## CsHBr2 (I4/mcm), +0.75% shear strain between [110] and [001]
GGA-PBEsol results
remark: doubtful
hole mass (harmonic mean over directions): 1.099 m_e

## intermetallic TiNbW2Al12 (Pmmm, orthorhombic)
HSE results
density of states within about 0.4 eV of the Fermi level: 0.245 states/eV per atom

## intermetallic Fe2Pt2PdNi2 (C2/m, monoclinic)
GGA-PBEsol results
net moment: 1.15 μB/atom

## C5N4 (R3c, rhombohedral), +3% biaxial strain in the (11-20) plane, other dimensions held
rev-vdW-DF2 results
calculated smallest direct gap: 5.777 eV

## NbAs (niobium arsenide) (I41md, tetragonal)
PET-OMat-S (machine-learned potential) results
volume: 17.9 Å³/atom
measured: volume 17.39 Å³/atom (diffraction)

## TiSi3VC5 (P3m1, trigonal)
MACE-MPA-0 (machine-learned potential) results
remark: without LO-TO splitting
top optical phonon: 775 cm-1

## Pt3S2Te2Se2, two-dimensional (2D) nanosheet, +1% biaxial strain in its plane
r²SCAN results
electron affinity: 4.41 eV

## Y2ScAlN4 (yttrium scandium aluminum nitride) (Pmmm, orthorhombic)
EV93 results
remark: doubtful
mean electron mass: 0.27 m_e